RuO2 (P42/mnm)
functional: r²SCAN
D(E) averaged from about 0.2 eV below to about 0.2 eV above EF: 0.485 states/eV per atom
Hill-averaged shear modulus GH: 105.6 GPa
Hill Young's modulus EH: 282.1 GPa
C11: 325.3 GPa
C12: 271.4 GPa
C13: 209.1 GPa

CoNi3 (I4/mmm), +3% uniaxial strain along [001], other dimensions held
functional: PBEsol
D(E) averaged from about 0.2 eV below to about 0.2 eV above EF: 1.300 states/eV per atom
mean Fermi speed: 2.582 10⁵ m/s
spin polarization near the Fermi level: -74.41 %
largest local magnetic moment (spin contribution): 1.758 Bohr magnetons
strain energy: 8.752 meV/atom
σ (uniaxial, tension positive): 9.135 GPa
expt.: unstrained CoNi3 (alloy, Fm-3m): ordered moment 1.9 μB (for Co, neutron diffuse scattering)

Ti2HgC2 (P4mm, tetragonal), -1.5% uniaxial strain along [110]
functional: PBEsol
D(E) averaged from about 0.2 eV below to about 0.2 eV above EF: 0.270 states/eV per atom

ordered Ir2Si0.5Ge0.5 (P-6m2, hexagonal)
functional: optB86b-vdW
D(E) averaged from about 0.2 eV below to about 0.2 eV above EF: 0.492 states/eV per atom

Sb3GaP4 (Cm, monoclinic), on the lattice of In3GaP4
functional: PBE
D(E) averaged from about 0.2 eV below to about 0.2 eV above EF: 0.400 states/eV per atom

ordered Sn0.3Si0.7 (I-4m2, tetragonal), -1.5% uniaxial strain along [001]
functional: r²SCAN
D(E) averaged from about 0.2 eV below to about 0.2 eV above EF: 0.124 states/eV per atom
strain energy: 1.646 meV/atom
σ (uniaxial, tension positive): -1.423 GPa

V2O5 (vanadium pentoxide) (I4/mmm, tetragonal), on the lattice of Ta2O5
functional: PBE
D(E) averaged from about 0.2 eV below to about 0.2 eV above EF: 0.364 states/eV per atom
largest local magnetic moment (spin contribution): 0.176 Bohr magnetons

InNbO2S2 (Cmmm, orthorhombic)
functional: LAK
D(E) averaged from about 0.2 eV below to about 0.2 eV above EF: 0.189 states/eV per atom